crystal, space group, system, observed, theory, result
Ta2TiScO8, "P2, No. 3", -, -, SevenNet-l3i5 (machine-learned potential), bulk elastic modulus 173 GPa
Ga8TeSe4S3, "P3m1, No. 156", -, -, GW (G0W0@r²SCAN), calculated band-gap energy 1.49 eV
PtCs2I6, "Fm-3m, No. 225", +1.5% isotropic strain within the (111) plane, "unstrained PtCs2I6 (Fm-3m): optical gap 1.3 eV (powder, UV-vis-NIR with integrating sphere)", HSE06@PBE, calculated direct band gap 1.361 eV
MoCr2WZr2, "C2/m, No. 12", -, -, MACE-MPA-0 (machine-learned potential), E_form -0.08 eV atom⁻¹
ordered GeSe0.5Te0.5, "Pmn2_1, No. 31", -, -, HSE12, calculated band-gap energy 0.94 eV
C3H5ClN2O, "P2_1/c, No. 14", -, -, DFT-LDA, CBM effective mass 2.49 m_0
ZrGeSi2O8, "Pm, No. 6", -, -, DD-r²SCANH, calculated direct band gap 4.139 eV
TaLiO3, "R-3c, No. 167", shear strain of +6.75% between the [0001] and [1-100] directions, "unstrained TaLiO3 (R3c): band gap 4.8 eV (powder, UV-vis diffuse reflectance)", evGW0@r²SCAN, calculated band-gap energy 4.80 eV
Ag2Li7, "P-31m, No. 162", -, -, GGA-PBEsol, bulk elastic modulus 26 GPa
Ni2BaGe2O8, "P-3, No. 147", -, -, PBE+U, magnetic moment 0.00 μ_B/atom
RhKSe2, "R-3m, No. 166", +1% strain applied along the [0001] axis, -, GGA-PBEsol, CBM effective mass 0.28 m_0
W5V4Ta, "P4/mmm, No. 123", -, -, PET-MAD-S 1.6 (machine-learned potential), G_VRH 74.76 GPa; E_VRH 200.2 GPa; C11 323.0 GPa; C12 154.3 GPa; C13 148.3 GPa; C33 316.8 GPa